First-principles data

PET-MAD-S 1.6 (machine-learned potential) run on CaMoO₈SrW (space group #82), (001) in-plane biaxial strain of +2% finished: energy relative to the unstrained structure = 5.074 meV atom⁻¹, mean biaxial stress (tension positive) = 2.828 GPa
DFT (PBEsol) run on MoN₂W (space group #156) finished: cell volume per atom = 9.9 Å^3/atom
PBE+D3(BJ) run on Mo₃S₃Se₅W (space group #156), (0001) in-plane biaxial strain of +2.4% finished: mh* (harmonic average over directions) = 0.778 m₀, energy relative to the unstrained structure = 15.45 meV atom⁻¹, mean biaxial stress (tension positive) = 5.412 GPa
PET-OMat-S (machine-learned potential) run on MnSe (space group #194), under uniaxial strain of +0.5% in the [0001] direction finished: minimum optical phonon frequency ω_min at the Γ point (imaginary modes negative) = 126.2 cm^-1
DFT (PBEsol) run on AlPt (space group #221), using the NiPt cell parameters finished: avg. NN distance rNN = 2.550 Å, mean bond length between the Al site and its 8 nearest neighbours = 2.550 Å
TPSS run on O₆Pb₂ScTa (space group #38) finished: heat of formation = -2.42 eV per atom
PET-MAD-S 1.6 (machine-learned potential) run on sapphire (Al₂O₃) finished: stiffness matrix element C44 = 141.2 GPa; vs observed: C44 = 147.4 GPa (α)
DFT (PBE) run on AgCuLa (space group #187), applied [11̄00]–[112̄0] shear of +1.5% finished: avg. NN distance rNN = 2.840 Å, shortest Ag–neighbor distance in the first coordination shell = 2.639 Å, distance from silver to the furthest atom in its first coordination sphere = 2.649 Å
DFT (PBEsol) run on K₂NbO₆Ta (space group #6), under uniaxial strain of +1.5% in the [001] direction finished: distance from oxygen to the furthest atom in its first coordination sphere = 2.161 Å, strain averaged over the two transverse directions = -0.388 %
HSE06@PBE run on Mo₄S₃Te₅ (space group #8), under uniaxial strain of -1.5% in the [100] direction finished: calculated Eg^dir = 0.672 eV
WC run on Cd₄S₃Se (space group #156) finished: calculated band-gap energy = 0.66 eV
DFT (PBEsol) run on Hg₂SSe (space group #115) (remark: doubtful) finished: cell volume per atom = 27.3 Å^3/atom
optB88-vdW run on Ca2N (space group R-3m) finished: cell volume per atom = 23.4 Å^3/atom; vs observed: volume = 24.02 Å³/atom (298 K, diffraction)
PET-MAD-S 1.6 (machine-learned potential) run on GeSn (space group #119) finished: heat of formation = 0.29 eV per atom
DFT (PBEsol) run on Cl₆LiNb (space group #148) finished: B0 = 14 GPa
DFT (PBE) run on GaAlN2 (space group R3m) finished: relative energy E_rel (reference: P4̄m2 ordering) = 3.982 meV atom⁻¹